Experiment gives HfN (Fm-3m) a plasma energy of 7.3 eV (film, 295 K, Drude-Lorentz fit to published optical spectra) and a plasma energy of 8.09 eV (film, 295 K, Drude-Lorentz fit to published optical spectra). Within r2SCAN+D3(BJ)-ATM+SOC, rock-salt HfN (Fm-3m) (+2% biaxial strain in the (111) plane, other dimensions held) is found to have a D(E) averaged from about 0.2 eV below to about 0.2 eV above E_F of 0.299 states/eV per atom, an average band velocity magnitude at E_F of 10.74 10⁵ m/s, a ħω_p (directional average) of 8.920 eV, a Drude ħω_p (ab-plane component) of 8.919 eV, a c-axis Drude plasma frequency of 8.923 eV and a ρ_0λ averaged over transport directions of 7.028 10⁻¹⁶ Ω m².
Within PET-OMAD-S (machine-learned potential), orthorhombic LaInSiSn (Pmmm) is found to have a volume of 23.8 Å3/atom.
Within MS-PBEl, tetragonal NbTiGe (I4/mmm) is found to have a D(E) averaged from about 0.2 eV below to about 0.2 eV above E_F of 0.595 states/eV per atom.
trigonal Sr2ZnAs2 (P3m1) was studied in vdW-DF-cx, where its computed band gap equals 0.00 eV.
Within DFT-LDA, Y2O2Te (I4/mmm) is found to have a volume of 18.0 Å3/atom.
Within r2SCAN meta-GGA, In2GaN2As (P3m1) is found to have a ρ_calc of 6.271 g/cm^3, a nearest-neighbor distance averaged over all atoms of 2.143 Å, a lattice constant a of 3.668 Å, a length of lattice vector c of 18.28 Å and a d_avg (Ga site to first-shell neighbours) of 1.938 Å.
Within DFT-LDA, Sn2STeSe2 (Cm) is found to have a CBM effective mass of 0.47 m_e.
trigonal SnMoS3Te (P3m1) was studied in r2SCAN+rVV10, where its formation energy from the elements equals -0.43 eV/atom.
tetragonal CeScSi (I4/mmm) (-2% biaxial strain in the (001) plane) was studied in DFT (PBEsol) (remark: without LO-TO splitting), where its ω_max(Γ) equals 286 cm⁻¹.
monoclinic Se2S (C2) (-1.2% biaxial strain in the (010) plane) was studied in rev-vdW-DF2, where its volume equals 24.6 Å3/atom.
Sn2TaNbO7 (Cm) (+2% uniaxial strain along [001]) was studied in DFT (PBEsol) (remark: without LO-TO splitting), where its ω_max(Γ) equals 815 cm⁻¹.
tetragonal Au2CdSiSe4 (I-42m) was studied in HSE06 hybrid DFT, where its CBM effective mass equals 0.06 m_e.
Within HSE06 hybrid DFT, FeRuSi2 (P4/mmm) is found to have a computed band gap of 0.00 eV.
Within DFT (PBEsol), tetragonal CaAg2Cu4 (I4/mmm) is found to have a computed band gap of 0.00 eV.
trigonal BaCe2Se3 (P-3m1) was studied in optB86b-vdW, where its magnetic moment equals 0.36 μB per atom.
orthorhombic Sr8Sb3As (Amm2) was studied in MACE-MPA-0 (machine-learned potential), where its shear modulus (VRH average) equals 17.85 GPa, its VRH-averaged elastic modulus E equals 44.06 GPa, its maximum zone-centre phonon frequency ω_max of the modelled cell equals 131.5 cm⁻¹, its mixing energy relative to Sr2Sb and Sr2As in the I4/mmm structure equals 6.691 meV/atom, its VRH Poisson's ratio equals 0.234 and its polycrystalline longitudinal sound velocity equals 3.460 km s⁻¹.
tetragonal CdSn4SeTe4 (I4mm) was studied in r2SCAN+rVV10, where its volume equals 29.9 Å3/atom.
monoclinic Pb5S3Te2 (C2/m) was studied in DFT (PBEsol), where its transverse elastic wave velocity in the polycrystal equals 1.877 km s⁻¹ and its θ_D^el equals 203.3 K.
SiGe3 (R3m) (-3% biaxial strain in the (0001) plane) was studied in MACE-MPA-0 (machine-learned potential), where its lowest optical phonon frequency at Γ (imaginary shown as negative) equals 56.27 cm⁻¹.
Within PET-OMat-S (machine-learned potential), ZnHg5Te6 (I222) is found to have a volume of 31.8 Å3/atom.
Within r2SCAN meta-GGA, tetragonal CaV2Ga4 (I4/mmm) is found to have a ρ_calc of 6.151 g/cm^3, a nearest-neighbor distance averaged over all atoms of 2.661 Å, a lattice constant a of 6.645 Å, a length of lattice vector c of 5.146 Å and an average nearest-neighbor distance at the 4-coordinate Ca site of 2.813 Å.
rhombohedral SrPd4O8 (R-3m) was studied in DFT (PBEsol), where its volume equals 14.8 Å3/atom.
triclinic CuAgCdSiSe2Te2 (P1) was studied in HSE06 hybrid DFT, where its computed band gap equals 1.27 eV.
Within PBE0, tetragonal HfTiSi2S8 (I-4m2) (-2.25% uniaxial strain along [100], other dimensions held) is found to have a computed band gap of 2.58 eV.